Simulation summary

Crystal	Symmetry	Functional	Remark	Result	measured
Li9Sm2Tl5	C2	r2SCAN	4f levels left out	calculated Eg 0.00 eV	-
FeHPO4·H2O	P2_1	r²SCAN+U	-	crystal density 2.65 g/cm3; decomposition energy ΔEd (compound minus competing phases) 10 meV/atom	-
Ra4Ba4PbGe3	Pm	HSE06	-	calculated Eg 0.16 eV	-
RbLaHf2O6	P4/mmm	an optimally tuned hybrid (PBE-based, with a spin-orbit correction)	-	calculated band gap indirectness (E_dir − Eg) from the optimally tuned hybrid 0.11 eV	-
Al3CuPd2Sc3	P-62m	r2SCAN	-	crystal density 5.31 g/cm3; decomposition energy ΔEd (compound minus competing phases) 1 meV/atom; cohesive energy per atom 4.64 eV per atom; total DOS at the Fermi energy 0.54 per eV per atom	-
Pd5CoMg2B2	P4/mbm	r2SCAN	-	calculated Eg 0.00 eV	-
ordered Cs0.25Na0.75N3	C2/m	r2SCAN	-	magnetic moment 0.00 μB per atom	-
CoLi2Cl4	Cmmm	r²SCAN+U	-	magnetic moment 0.00 μB per atom	saturation moment per atom = 0.34 μB (powder, in a saturating field, 2.5 K, SQUID magnetisation at 70 kOe)